DFT results

* gamma-CuTi-type ZrAg: PBE+D3 cell parameter a 3.449 Å, unit-cell edge length c 6.545 Å [experimental value: a = 3.47 Å (TiCu type (B11))]
* spinel CuRh2S4 (space group #227): optB88-vdW cell parameter a 9.882 Å [experimental value: a = 9.72 Å (spinel)]
* chalcopyrite lithium gallium telluride: r2SCAN+D3 cell parameter a 6.317 Å, unit-cell edge length c 11.759 Å [experimental value: a = 6.338, c = 11.701 Å (chalcopyrite, 300 K, powder XRD)]
* orthorhombic GeS2 (space group Fdd2): MS2 (remark: it relaxed far from the starting structure) cell parameter a 10.901 Å, b 22.671 Å, unit-cell edge length c 8.234 Å [experimental value: a = 11.66, b = 22.34, c = 6.86 Å (diffraction, on the paper's own axes)]
* BaIn2O4 (space group #14): BLYP cell parameter a 10.693 Å, b 5.992 Å, unit-cell edge length c 14.884 Å, β 110.35 °
* indium(I) bromide (InBr) (space group #63): rev-vdW-DF2 cell parameter a 4.508 Å, b 12.339 Å, unit-cell edge length c 4.624 Å [experimental value: a = 4.46, b = 12.39, c = 4.73 Å (diffraction, on the paper's own axes)]
* lillianite (Pb3Bi2S6): r2SCAN+rVV10 cell parameter a 4.088 Å, b 13.392 Å, unit-cell edge length c 20.708 Å [experimental value: a = 4.09, b = 13.58, c = 20.51 Å (diffraction, on the paper's own axes)]
* Rb2Zn3(SeO3)4 (space group P21/c): r2SCAN+rVV10 cell parameter a 14.052 Å, b 6.951 Å, unit-cell edge length c 14.551 Å, β 94.16 °
* C15 LaRh2: PBEsol cell parameter a 7.579 Å [experimental value: a = 7.64 Å (experimental value quoted from earlier work)]
* Cs2HgSn3Se8 (space group #19): r2SCANh cell parameter a 8.048 Å, b 13.118 Å, unit-cell edge length c 18.737 Å [experimental value: a = 7.92, b = 12.666, c = 18.538 Å (293 K, diffraction, on the paper's own axes)]
* gillespite (BaFeSi4O10): optB86b-vdW cell parameter a 7.552 Å, unit-cell edge length c 16.203 Å [experimental value: a = 7.495, c = 16.05 Å (gillespite, X-ray diffraction)]
* kosmochlor (NaCrSi2O6): MS2 cell parameter a 9.598 Å, b 8.704 Å, unit-cell edge length c 5.272 Å, β 107.66 ° [experimental value: a = 9.567, b = 8.695, c = 5.263 Å (10 K, neutron powder diffraction, on the paper's own axes)]
* chalcopyrite ZnSnAs2 (space group I-42d): revPBE cell parameter a 5.987 Å, unit-cell edge length c 12.009 Å [experimental value: a = 5.851, c = 11.704 Å (chalcopyrite, 298 K)]
* Zr2Ga (space group #140): HSE06 cell parameter a 6.711 Å, unit-cell edge length c 5.425 Å [experimental value: a = 6.712, c = 5.443 Å (CuAl2 type)]
* Ni4B3 (space group Pnma): r2SCAN0 cell parameter a 11.768 Å, b 2.948 Å, unit-cell edge length c 6.455 Å [experimental value: a = 11.954, b = 2.982, c = 6.568 Å (diffraction, on the paper's own axes)]
* paraelectric SbSI (space group Pnma): r2SCAN+D3 cell parameter a 8.660 Å, b 4.085 Å, unit-cell edge length c 10.248 Å [experimental value: a = 8.52, b = 4.1, c = 10.13 Å (diffraction, on the paper's own axes)]
* Nowotny chimney-ladder Mn15Si26: rVV10 cell parameter a 5.512 Å, unit-cell edge length c 65.314 Å [experimental value: a = 5.53 Å (approximate, common to the higher manganese silicides)]
* RuIn3 (space group P42/mnm): r²SCAN cell parameter a 7.023 Å, unit-cell edge length c 7.298 Å [experimental value: a = 7.003, c = 7.247 Å (diffraction)]
* cubic CoSe2 (space group Pa-3): revTPSS cell parameter a 5.787 Å [experimental value: a = 5.86 Å (cP12)]
* bcc lithium: MS2 cell parameter a 3.430 Å [experimental value: a = 3.479 Å]
* AgAuTe4 (space group P2/c): revPBE cell parameter a 9.156 Å, b 4.751 Å, unit-cell edge length c 10.333 Å, β 123.69 ° [experimental value: b = 4.478 Å (X-ray structure refinement, on the paper's own axes)]
* B2 TiCo: r2SCAN+rVV10 cell parameter a 2.979 Å [experimental value: a = 2.991 Å (bcc, X-ray diffraction)]
* Na2MnGe2Se6 (space group #140): revPBE+D3 (remark: D3 may have made this false) cell parameter a 7.542 Å, unit-cell edge length c 18.659 Å [experimental value: a = 7.772, c = 19.077 Å (153 K, diffraction)]
* LuSi (space group Cmcm): HSE06+D3 cell parameter a 4.090 Å, b 10.130 Å, unit-cell edge length c 3.705 Å [experimental value: a = 4.15, c = 3.75 Å (on the paper's own axes)]
* β-triniobium octabromide: RPBE (remark: it relaxed far from the starting structure) cell parameter a 7.265 Å, unit-cell edge length c 49.174 Å [experimental value: a = 7.08, c = 38.975 Å (β)]
* coulsonite (FeV2O4): revTPSS cell parameter a 8.411 Å [experimental value: a = 8.485 Å (cubic)]
* perovskite KCuF3 (space group I4/mcm): RPBE cell parameter a 6.298 Å, unit-cell edge length c 8.005 Å [experimental value: a = 5.86, c = 7.853 Å (diffraction)]
* rubidium hexafluorozirconate (Rb2ZrF6) (space group #164): revPBE cell parameter a 6.426 Å, unit-cell edge length c 5.175 Å [experimental value: a = 6.16, c = 4.82 Å (X-ray diffraction)]
* OsSb2 (space group Pnnm): BLYP cell parameter a 6.088 Å, b 6.880 Å, unit-cell edge length c 3.367 Å [experimental value: a = 5.938, b = 6.696, c = 3.204 Å (298 K, diffraction, on the paper's own axes)]
* CaMg2Bi2 (space group #164): r2SCAN+D4 cell parameter a 4.737 Å, unit-cell edge length c 7.657 Å [experimental value: a = 4.733, c = 7.678 Å (CaAl2Si2 type, trigonal, 300 K, neutron powder diffraction)]
* KZn4(BO3)3 (space group P2/c): revPBE cell parameter a 7.105 Å, b 5.081 Å, unit-cell edge length c 12.998 Å, β 94.61 °
* L12-ordered CrPt3: revPBE cell parameter a 3.933 Å [experimental value: a = 3.874 Å (quoted Cr-Cr distance along the cube edge)]